We ran PET-OMat-S (machine-learned potential) on rhombohedral CSi7 (space group R3m, no. 160) and found that its volume is 17.8 Å³/atom. We ran DFT-PBEsol on cubic Co2GeNi (space group Fm-3m, no. 225) and found that its calculated band gap is 0.00 eV. We ran PBE+D4 on rhombohedral CSi (space group R-3m, no. 166) and found that its volume is 10.9 Å³/atom. In the lab, CSi (R3m) shows a volume of 10.36 Å³/atom (diffraction). When Mn4GaAlB4 (space group Cmmm) is calculated with MACE-MPA-0 (machine-learned potential), the lowest optical phonon at the zone centre (negative if imaginary) is 123.6 cm⁻¹. We ran DFT-PBE on tetragonal Mg2O4Si (space group I4/mmm, no. 139) and found that its formation energy is -2.44 eV/atom. As measured, Mg2O4Si (Pnma) has a formation enthalpy of -2174 kJ/mol (298 K). When monoclinic PtSi4Ti3 (space group Pm, no. 6) is calculated with PET-OMAD-S (machine-learned potential), the shear modulus (Hill average) is 53.76 GPa and the Young's modulus (Hill average) is 144.1 GPa. We ran WC on rhombohedral CdPbSSe (space group R3m, no. 160) and found that its mean electron effective mass is 0.49 m_e. When monoclinic O2SnZn (space group C2/m, no. 12) is calculated with rev-vdW-DF2, the formation energy is -1.28 eV/atom. We ran r2SCAN+rVV10 on full-Heusler MnRh2Sn and found that its volume is 15.1 Å³/atom. Experimentally, MnRh2Sn (Fm-3m) has a volume of 15.20 Å³/atom (diffraction). When bct C (space group I4/mmm, no. 139) is calculated with DFT (r2SCAN), the volume is 5.9 Å³/atom. Experimentally, C (Fd-3m) has a volume of 5.67 Å³/atom (diffraction). We ran GFN1-xTB (tight binding) on monoclinic C6HfSi5 (space group Pm, no. 6) and found that its bulk modulus is 181 GPa. When AuPdSn2 (space group P-31m) is calculated with DFT-PBE (remark: doubtful), the density of states within about 0.4 eV of the Fermi level is 0.358 states/eV per atom. When rhombohedral Cl12Cs4HfSn (space group R-3m, no. 166) (ε_biax = -1.5% in the (10-10) plane) is calculated with DFT (LDA), the calculated smallest direct gap is 2.339 eV. When AsGa is calculated with DFT-PBE, the volume is 24.0 Å³/atom. In experiments on AsGa (F-43m), the volume is 22.59 Å³/atom (diffraction). When rhombohedral Al8C5 (space group R-3m, no. 166) is calculated with rev-vdW-DF2 (remark: doubtful: it includes the strain energy of another functional's geometry), the formation energy is 0.11 eV/atom. We ran DFT (LDA) on trigonal Ge2SbScTe5 (space group P3m1, no. 156) and found that its calculated band gap is 0.42 eV. We ran HSE06@PBE on a two-dimensional crystal of ordered W0.5Mo0.5O3 (biaxially strained in plane by +1.6%) (remark: doubtful) and found that its electron affinity is 6.12 eV. When Cd2Zn2Se3Te (space group Cm) is calculated with HSE06@PBE, the calculated band gap is 1.10 eV. When a two-dimensional crystal of PbSe (uniaxial strain of -0.5% in the sheet plane, transverse to the shortest primitive vector) is calculated with revPBE, the mean electron effective mass is 0.12 m_e. When FeVO4 (space group Cmcm) is calculated with DFT-PBEsol, the volume is 11.7 Å³/atom. Experimentally, FeVO4 (Cmcm) has a volume of 11.86 Å³/atom (diffraction). When orthorhombic Al8Co3Cu3Ni2 (space group Pmm2, no. 25) (10 GPa) is calculated with DFT (r2SCAN), the density of states within about 0.4 eV of the Fermi level is 0.297 states/eV per atom, the spin polarisation near the Fermi level is 11.93 % and the largest spin moment on one atom is 0.637 μB. When CuPt-ordered Ga0.5Al0.5As is calculated with DFT (r2SCAN), the lowest optical phonon at the zone centre (negative if imaginary) is 70.85 cm⁻¹. We ran DFT-PBE on CuCl (space group Fm-3m) and found that its volume is 16.9 Å³/atom. Measurements on CuCl (P63mc) find a volume of 21.25 Å³/atom (diffraction). We ran GLLB-SC on monoclinic Na2O4SiZn (space group Pc, no. 7) (+2.4% biaxial strain in (001), no Poisson relaxation) and found that its calculated band gap is 6.45 eV.